Compound	Space group	Case	Theory	Remark	Result	measured
LuAlO3	Pm-3m	-	HISS	-	directionally averaged hole effective mass (harmonic mean) 0.730 mₑ	-
MgSc₅Se₆	C2/m	-	PET-OMat-S (machine-learned potential)	-	G_Hill 32.58 GPa; VRH-averaged elastic modulus E 85.60 GPa; Hill-averaged Poisson ratio 0.314; longitudinal wave velocity of the polycrystalline aggregate 4.982 km s⁻¹; vt (polycrystal) 2.595 km s⁻¹; Debye temperature derived from elastic moduli 315.0 K	-
ScZr₄In₅	P4/mmm	Cᵢ⁰ center, 40-atom host supercell, chemical potentials taken from the elemental phases	PET-OMAD-S (machine-learned potential)	-	formation energy E_f -0.07 eV	-
Ti4IrAu	P4/mmm	(110) surface, 8.6 Å film	HSE06	-	electronic density of states near the Fermi level (within about 0.2 eV) 0.603 states/eV per atom	-
SnS₂	C2/m	-	N12-SX	-	calculated max. energy gap near EF 3.236 eV; calculated highest occupied to lowest unoccupied eigenvalue gap 3.236 eV	SnS2 (2H polytype, hexagonal layered, P-3m1): band gap 2.48 eV (single crystal, 0 K, FTIR optical absorption)
Au₅Ag₄In₃	Cm	-	r2SCAN+SOC	doubtful	electronic density of states near the Fermi level (within about 0.4 eV) 0.256 states/eV per atom	-
Ba2GeSe4	P21/m	P substituting for Se (site 2 of 3), 1 in 16	HSE06	-	calculated max. energy gap near EF 1.552 eV; calculated highest occupied to lowest unoccupied eigenvalue gap 1.552 eV; total magnetic moment per cell 1 Bohr magnetons; max. atomic spin moment ms 0.336 Bohr magnetons	-
Fr4NaLi3Te4	I-42m	-	PBEsol	-	mean atomic volume 36.3 Å³ per atom	-
Ca3Ir2Ga	R-3c	neutral Ir interstitial, 24-atom cell	LDA	-	electronic density of states near the Fermi level (within about 0.4 eV) 0.496 states/eV per atom	-
ZnO	R3m	(11-20) surface, 6.4 Å film	HSE06	-	calculated Eg^dir 3.009 eV	bulk ZnO (wurtzite, P63mc): band gap 3.37 eV
Mg₁₄NiSn	Amm2	V_Mg⁰ center (site 4 of 7), 32-atom host supercell, chemical potentials taken from the elemental phases	r²SCAN	-	formation energy E_f 0.86 eV	-
Ba3Zn2P4	C2/m	-	HSE06	-	calculated Eg 0.16 eV	-
K₂HOBr	P2₁/m	(010) slab, 8.4 Å thick film	r2SCAN+D3(BJ)-ATM	-	surface energy σ 0.35 J m⁻²	-
Al3PO7	R3m	neutral O vacancy (4-fold site), 33-atom cell	HSE06	-	calculated max. energy gap near EF 5.736 eV; calculated highest occupied to lowest unoccupied eigenvalue gap 5.736 eV	-
Ce2InGe2	P4/mbm	-	PBEsol	-	electronic density of states near the Fermi level (within about 0.4 eV) 3.291 states/eV per atom; spin polarization near the Fermi level 47.15 %; G_Hill 44.81 GPa; VRH-averaged elastic modulus E 111.4 GPa; elastic stiffness c11 103.8 GPa; elastic stiffness c12 43.15 GPa	-
Be₃ZnO₄	I4̄2m	(100) slab, 10.0 Å thick film	MS0	-	calculated Eg^dir 0.980 eV	-